Crystal	Symmetry	Case	Functional	Remark	Volume [Å³/atom]	lab value
Ti-Co-Ni compound Ti4Co5Ni	#123	uniaxial strain ε = +2.4% along [100]	DFT-PBE	-	12.6	-
Zn4HfSnO8 (zinc hafnium tin oxide)	#10	-	DFT-r2SCAN	-	11.6	-
SrPtSb (strontium platinum antimonide)	#187	-0.75% biaxial strain parallel to (0001)	PET-OMat-S (machine-learned potential)	-	27.4	-
SnMgO2 (tin magnesium oxide)	#99	external pressure of 4 GPa	DFT (LDA)	-	14.7	-
VMo2NbO8 (vanadium molybdenum niobium oxide)	#47	external pressure of 3 GPa	DFT-PBEsol	doubtful	10.6	-
TiWO5	Amm2	-1.2% biaxial strain in the (010) plane	PBEsol+U	-	12.7	-
K3TaNb2O9 (potassium tantalum niobium oxide)	#65	uniaxial strain ε = -0.5% along [010]	PET-OMat-S+D3(BJ) (machine-learned potential)	-	13.0	-
3C-GaP	-	-3% biaxial strain parallel to (001)	PBEsol+D3(BJ)	-	19.5	unstrained GaP (F-43m): volume 20.24 Å³/atom (diffraction)
Pb2SiN2Cl2	#12	external pressure of 2 GPa	rVV10	-	21.0	-
HfSiCSn	#156	-	DFT (LDA)	-	17.2	-
Ni2PAs	#187	+3% biaxial strain parallel to (0001)	BLYP	-	15.0	-
alpha-CsSO2F	-	-3% biaxial strain parallel to (001)	PET-OMat-S (machine-learned potential)	-	23.2	-